Calculated properties

Calculations on Cd5Hg2STe6 (Cm, monoclinic) with PET-MAD-S 1.6+D3(BJ) (machine-learned potential) yield a volume of 33.1 Å³ per atom.
Calculations on CeSF (P4/nmm, tetragonal) with CHGNet 0.3.0 (machine-learned potential) yield a volume of 18.2 Å³ per atom. Experimentally, CeSF (P4/nmm) has a volume of 18.45 Å³/atom (diffraction).
Calculations on YZrTiNi9 (R3m, rhombohedral) (under biaxial strain of +1% in the (0001) plane) with GGA-PBEsol yield a density of states within about 0.4 eV of the Fermi level of 1.087 states/eV per atom, an energy relative to the unstrained cell of 2.780 meV/atom and a mean in-plane stress, positive in tension of 3.320 GPa.
With r2SCAN+D3(BJ), we obtain for C4H12Br4FeP (F-43m) a volume of 15.1 Å³ per atom.